crystal, symmetry, system, method, remark, result, measured
CaSiN2, Cc, -, hybrid DFT (HSE06), -, computed minimum direct energy gap 5.23 eV, "CaSiN2 (orthorhombic, Pbca): optical gap = 4.16 eV (powder, diffuse reflection spectrum)"
TlAsF6, R-3, "gap: HSE06, wavelength: 589, thickness: 500", DFT (r2SCAN), -, computed Kane energy EP of the lowest direct interband transition 2.77 eV, -
TbAgPo2, P212121, -, hybrid DFT (HSE06), 4f levels left out, computed bandgap energy 1.06 eV, -
BaSrS2, R-3m, "temperature: 300, carriers: electrons, doping: 19", DFT (r2SCAN), -, electron DP constant 4.1 eV; ε∞ (AMSET input) 4.4; static dielectric constant εs (AMSET input) 11.8; effective polar phonon frequency in energy units 33 meV; longitudinal elastic modulus (AMSET input) 87 GPa, -
NH4GeI3, R3m, -, DD-r2SCANH with spin-orbit coupling, -, DD-r2SCANH minimum direct gap minus fundamental gap 0.03 eV, -
Ti6SbSe, Pm-3, -, DFT (PBE), -, volume per atom 16.9 Å³/atom, -
NaTlS2, I4_1/amd, -, DFT (r2SCAN), -, D_calc 5.33 g/cm³; decomposition energy (negative if stable) 7 meV atom⁻¹; E_coh per atom 2.95 eV per atom, -
ScTaOs2, Fm-3m, -, DFT (r2SCAN), -, D_calc 15.68 g/cm³; decomposition energy (negative if stable) -92 meV atom⁻¹; E_coh per atom 7.66 eV per atom; total density of states (TDOS) at EF 0.09 per eV per atom, -
CuAlSi2As4, Pc, -, hybrid DFT (HSE06), -, computed bandgap energy 1.39 eV, -
BaGa2GeSe6, P1, -, DFT (r2SCAN), -, computed bandgap energy 2.36 eV, "BaGa2GeSe6 (alloy, R3): band gap = 2.22 eV"
Lu2IrPd, P4/mmm, -, DFT (r2SCAN), -, D_calc 13.98 g/cm³; decomposition energy (negative if stable) 33 meV atom⁻¹; E_coh per atom 5.96 eV per atom; total density of states (TDOS) at EF 0.51 per eV per atom, -
Th3Ti2N6, I4/mmm, -, DFT (r2SCAN), -, formation energy per atom -1.82 eV per atom, -